Computed values

Within HSE, AlB2-type titanium diboride is found to have a volume of 8.4 Å³ per atom. Measurements on it find a volume of 8.59 Å³/atom (diffraction).
Within GGA-PBEsol, MoRu5 [P-62m] is found to have a density of states within about 0.2 eV of the Fermi level of 0.796 states/eV per atom, a Drude plasma energy (mean over directions) of 5.807 eV, a Drude plasma energy (in the basal plane) of 5.963 eV, a Drude plasma energy (along c) of 5.482 eV, a resistivity times mean free path, ρλ (mean over directions) of 7.625 10⁻¹⁶ Ω m² and a resistivity times mean free path, ρλ (in the basal plane) of 7.266 10⁻¹⁶ Ω m².
Within GGA-PBEsol, GeNb2SiSb2 [P-4m2] is found to have a volume of 18.3 Å³ per atom.
cubic perovskite barium metasilicate was studied in LDA, where its energy of formation equals -3.04 eV per atom. When BaSiO3 (P212121) is measured, the formation enthalpy is -1597 kJ/mol (298 K).
Within r²SCAN, AlB7N8 [P3m1] (+1% equibiaxial strain in (0001)) is found to have a lowest optical phonon at the zone centre (negative if imaginary) of 135.8 cm⁻¹, a mean lattice thermal conductivity at 300 K of 216.2 W/(m K), a lattice thermal conductivity across the c axis at 300 K of 272.1 W/(m K), a lattice thermal conductivity along the c axis at 300 K of 104.3 W/(m K) and a mean lattice thermal conductivity at 300 K with a single isotope of each element of 284.2 W/(m K).
BiRh4Zr4Sb3 [P-43m] was studied in r²SCAN, where its density equals 8.870 g/cm³, its mean distance to the nearest neighbour equals 2.727 Å, its lattice constant a equals 6.324 Å, its mean distance from Sb to its 4 nearest neighbours equals 2.727 Å and its mean distance from Bi to its 4 nearest neighbours equals 2.773 Å.
GaIn4As4Sb [I-4m2] (+1.5% equibiaxial strain in (001)) was studied in PBE0, where its calculated band gap equals 0.49 eV.
Within GGA-PBEsol, PdIrGe [P-62m] is found to have a bulk modulus of 219 GPa.
SnCuLu [P6_3mc] was studied in r²SCAN, where its energy of formation equals -0.61 eV per atom.
Within r²SCAN, SnBaK4Se2Te2 [Pm] (remark: doubtful) is found to have a hole mass (harmonic mean over directions) of 1.349 m_e.
Within mBEEF, ordered Cd0.6Hg0.4S [I-4m2] (remark: doubtful: it includes the strain energy of another functional's geometry) is found to have an energy of formation of -0.51 eV per atom.
L12 Ir3V (under uniaxial strain of -1.5% in the [001] direction) was studied in r²SCAN, where its density of states within about 0.2 eV of the Fermi level equals 0.484 states/eV per atom, its mean Fermi velocity equals 5.218 10⁵ m/s, its energy relative to the unstrained cell equals 4.210 meV/atom and its uniaxial stress, positive in tension equals -6.598 GPa.
ordered AlP0.25As0.75 [P-4m2] (+3% equibiaxial strain in (001)) was studied in WC, where its calculated band gap equals 1.06 eV.
Within r²SCAN, RbKN2F [C2/m] is found to have a mean distance from K to its 8 nearest neighbours of 2.863 Å and a mean distance from Rb to its 8 nearest neighbours of 2.943 Å.
Sn2CdPbSe4 [P2/m] (+1.6% equibiaxial strain in (001)) was studied in HSE, where its calculated band gap equals 0.00 eV.
Zn3HgS3Se [R3m] was studied in PET-OMat-S+D3(BJ) (machine-learned potential), where its shear modulus (Hill average) equals 25.53 GPa, its Young's modulus (Hill average) equals 67.93 GPa, its elastic constant C11 equals 108.2 GPa, its elastic constant C12 equals 50.75 GPa, its elastic constant C13 equals 41.55 GPa and its elastic constant C33 equals 116.8 GPa.